{"formula": "cubic Laves phase Mo2Zr", "xc": "GGA-PBE", "ΔHf [eV atom⁻¹]": -0.14, "experiment": "formation enthalpy = -17.4 kJ/mol (powder, high-temperature direct synthesis calorimetry)"}
{"formula": "TbB4", "sg": "P4/mbm", "xc": "LAK", "stiffness matrix element C33 [GPa]": 458, "stiffness matrix element C44 [GPa]": 119, "stiffness matrix element C66 [GPa]": 146}
{"formula": "Bi2I4O13", "sg": "P212121", "xc": "HSE", "lattice parameter along the a axis [Å]": 5.872, "length of lattice vector b [Å]": 12.398, "lattice parameter c [Å]": 16.945, "experiment": "a = 5.683, b = 12.394, c = 16.849 Å (163 K, diffraction, on the paper's own axes)"}
{"formula": "ZnBi2B2O7", "sg": "Pba2", "case": "r²SCAN-relaxed geometry", "xc": "r2SCAN with independent particles and HSE06's gap, where absorption reaches 1 per μm", "remark": "by direct transitions alone, 0.77 eV above the indirect gap", "calculated optical band gap [eV]": 4.49, "experiment": "ZnBi2B2O7 (phase not stated): band gap = 3.03 eV"}
{"formula": "CuSm2BaO5", "sg": "Pnma", "xc": "PBE0", "remark": "4f levels left out", "calculated smallest direct gap [eV]": 4.53}
{"formula": "AlB2-type YB2", "sg": "P6/mmm", "xc": "HSE", "ΔHf [eV atom⁻¹]": -0.61}
{"formula": "Heusler SnTiPd2", "sg": "Fm-3m", "xc": "vdW-DF2", "net magnetization [μB per atom]": 0.00}
{"formula": "In5RhCe", "sg": "P4/mmm", "xc": "HSEsol", "spin contribution to the Ce magnetic moment [Bohr magnetons]": 0.97, "experiment": "ordered moment = 0.75 μB (for Ce)"}
{"formula": "Heusler Mn2VGa", "sg": "Fm-3m", "xc": "SCAN", "ΔHf [eV atom⁻¹]": -0.30}
{"formula": "Heusler SnMnCo2", "xc": "optB88-vdW", "average volume per atom [Å3/atom]": 13.3, "experiment": "volume = 13.57 Å³/atom (diffraction)"}
{"formula": "dwornikite (NiSO4·H2O)", "xc": "HSE06+D3", "remark": "D3 may have made this false", "calculated band-gap energy [eV]": 5.70}
{"formula": "perovskite CuKF3", "sg": "I4/mcm", "xc": "LAK", "calculated band-gap energy [eV]": 1.49}